{"compound": "K2Mn3S4", "space_group": "C2/m", "method": "r2SCAN+rVV10", "atomic volume [Å3/atom]": 22.7}
{"compound": "AgBi₂CsRb₄", "space_group": "R3̄m", "method": "r2SCAN+rVV10", "atomic volume [Å3/atom]": 43.0}
{"compound": "AgBi₂I₃O₂", "space_group": "I4/mmm", "method": "r2SCAN+rVV10", "atomic volume [Å3/atom]": 25.6}
{"compound": "TiMnCuBe3", "space_group": "R3m", "method": "r²SCAN", "atomic volume [Å3/atom]": 10.9}
{"compound": "TiH", "space_group": "Fm-3m", "method": "GGA-PBE", "atomic volume [Å3/atom]": 10.1}
{"compound": "Br₄C₃GeLi₂", "space_group": "P3̄m1", "method": "r2SCAN+rVV10", "atomic volume [Å3/atom]": 21.8}
{"compound": "Ba₂EuNiO₉Ta₂", "space_group": "P3̄m1", "method": "r2SCAN+U", "atomic volume [Å3/atom]": 13.3}
{"compound": "Br₂F₄KRb", "space_group": "P4/mmm", "method": "r²SCAN", "atomic volume [Å3/atom]": 22.4}
{"compound": "O₃SeSr", "space_group": "Pnma", "method": "GGA-PBE", "atomic volume [Å3/atom]": 16.1, "expt.": "O3SeSr (P21/m): volume = 15.29 Å³/atom (295 K, diffraction)"}
{"compound": "half-Heusler PtSnTi", "method": "r2SCAN+rVV10", "atomic volume [Å3/atom]": 19.6, "expt.": "volume = 19.48 Å³/atom (diffraction)"}
{"compound": "double perovskite F₆GaK₂Na", "method": "r²SCAN", "atomic volume [Å3/atom]": 13.9}
{"compound": "Ba₃O₁₂SnZr₄", "space_group": "R3m", "method": "r²SCAN", "atomic volume [Å3/atom]": 14.9}
{"compound": "YbI2", "space_group": "Pnma", "method": "r2SCAN+rVV10", "atomic volume [Å3/atom]": 34.8}
{"compound": "Cl₃InTi", "space_group": "C2/m", "method": "r2SCAN+U+rVV10", "atomic volume [Å3/atom]": 25.8}
{"compound": "BLiO₂", "space_group": "P2₁", "method": "r²SCAN", "atomic volume [Å3/atom]": 9.4, "expt.": "BLiO2 (P21/c): volume = 9.26 Å³/atom (diffraction)"}
{"compound": "Fe₂NNi", "space_group": "C222₁", "method": "r²SCAN", "atomic volume [Å3/atom]": 10.3}
{"compound": "Hg₄KSb₃", "space_group": "R3̄m", "method": "r²SCAN", "atomic volume [Å3/atom]": 32.8}
{"compound": "Cs3Cu2Br5", "space_group": "P21/m", "method": "r2SCAN+rVV10", "atomic volume [Å3/atom]": 35.3, "expt.": "Cs3Cu2Br5 (Pnma): volume = 35.68 Å³/atom (diffraction)"}
{"compound": "FeO₄W", "space_group": "Pc", "method": "r2SCAN+U", "atomic volume [Å3/atom]": 12.6, "expt.": "FeO4W (P2/c): volume = 11.26 Å³/atom (diffraction)"}
{"compound": "CaMg2InN3", "space_group": "P3m1", "method": "r²SCAN", "atomic volume [Å3/atom]": 13.8}
{"compound": "Pt2AuGa4Al2", "space_group": "P-3m1", "method": "r²SCAN", "atomic volume [Å3/atom]": 17.8}
{"compound": "La2Co2Ni5B6", "space_group": "C2/m", "method": "GGA-PBE", "atomic volume [Å3/atom]": 11.8}
{"compound": "MnO₂Rb", "space_group": "P4̄", "method": "r²SCAN", "atomic volume [Å3/atom]": 16.6}
{"compound": "GaSm", "space_group": "Cmcm", "method": "r²SCAN", "atomic volume [Å3/atom]": 25.4}
{"compound": "ScRh3B", "space_group": "P4/m", "method": "GGA-PBEsol", "atomic volume [Å3/atom]": 13.4, "expt.": "ScRh3B (Pm-3m): volume = 13.56 Å³/atom (diffraction)"}
{"compound": "MoO₆Ra₂Sr", "space_group": "P2₁", "method": "r²SCAN", "atomic volume [Å3/atom]": 17.0}
{"compound": "NiO₄Se", "space_group": "Cmcm", "method": "r2SCAN+rVV10", "atomic volume [Å3/atom]": 11.4, "expt.": "volume = 11.58 Å³/atom (diffraction)"}
{"compound": "F₁₂LuMnNaSc₂", "space_group": "P1", "method": "r²SCAN", "atomic volume [Å3/atom]": 11.2}
{"compound": "Sc3Au4Al2", "space_group": "Amm2", "method": "r²SCAN", "atomic volume [Å3/atom]": 18.5}
{"compound": "F₂HgO₄Zr₂", "space_group": "C2/m", "method": "r2SCANh", "atomic volume [Å3/atom]": 14.5}
{"compound": "F₆NaV₂", "space_group": "P4₂/mnm", "method": "r²SCAN", "atomic volume [Å3/atom]": 12.2}
{"compound": "Rb2K2NiH4", "space_group": "I4/mmm", "method": "r2SCAN+rVV10", "atomic volume [Å3/atom]": 22.0}